Computed values

At the PET-OMat-S (machine-learned potential) level, Fe₃AlSiGe (Pmma, orthorhombic) (superlattice with a 2 + 2 repeat) shows a VRH shear modulus G of 98.26 GPa, a Young's modulus E in the Hill approximation of 252.0 GPa, a polycrystalline Poisson's ratio ν (Hill average) of 0.282, a vL (polycrystal) of 6.711 km/s, a speed of sound (shear waves, polycrystal) of 3.696 km/s and a Debye temperature (elastic) of 545.6 K.
At the DFT (LDA) level, ordered Ta₀.₅Nb₀.₅S₂ (R3m, rhombohedral) (superlattice with a 1 + 1 repeat) shows a cell volume per atom of 17.8 A^3/atom.
At the hybrid DFT (HSE06) level, MoN₂ (molybdenum nitride) (P6̄m2, hexagonal) shows a computed band-gap energy of 1.29 eV.
At the WC level, Mg₂YGe₂ (magnesium yttrium germanide) (I4/mmm, tetragonal) (remark: doubtful: it includes the strain energy of another functional's geometry) shows a formation energy per atom of -0.48 eV/atom.
According to PET-OMat-S (machine-learned potential), LiCuAl2S4 (I-4) has a VRH shear modulus G of 29.26 GPa, a Young's modulus E in the Hill approximation of 76.03 GPa, an elastic modulus C11 of 87.52 GPa, an elastic modulus C12 of 47.81 GPa, an elastic modulus C13 of 52.08 GPa and an elastic modulus C33 of 89.10 GPa.
According to PET-OMat-S (machine-learned potential), Fe2NiGa (F-43m) has a bulk modulus of 165 GPa.
At the DFT (r2SCAN) level, ordered AlAs₀.₅P₀.₅ (P6̄m2, hexagonal) (superlattice with a 1 + 1 repeat) shows a cell volume per atom of 17.0 A^3/atom.
According to r²SCAN+rVV10, MoNi₃Cu₂Pd₂ intermetallic (Pmm2, orthorhombic) (superlattice with a 1 + 1 repeat) has a mean density of states in a window of roughly ±0.4 eV centred on EF of 0.996 states/eV per atom.
According to DFT (r2SCAN), wurtzite InAs (remark: doubtful: the gap is so narrow that the bands may be crossed or inverted) has a computed band-gap energy of 0.13 eV. Experiment gives InAs (wurtzite, P63mc) a band gap of 0.48 eV (nanostructure, 10 K, polarized photocurrent spectroscopy).
According to DFT-PBEsol, Ag₃Pt intermetallic (Pm3̄m, cubic) (remark: doubtful) has a mean density of states in a window of roughly ±0.4 eV centred on EF of 0.305 states/eV per atom.
At the DFT (r2SCAN) level, HgRu₂P (mercury ruthenium phosphide) (Cmcm, orthorhombic) shows a mean density of states in a window of roughly ±0.4 eV centred on EF of 0.663 states/eV per atom.
According to r²SCAN-L, FrCdAs (P-6m2) has a formation energy per atom of -0.45 eV/atom.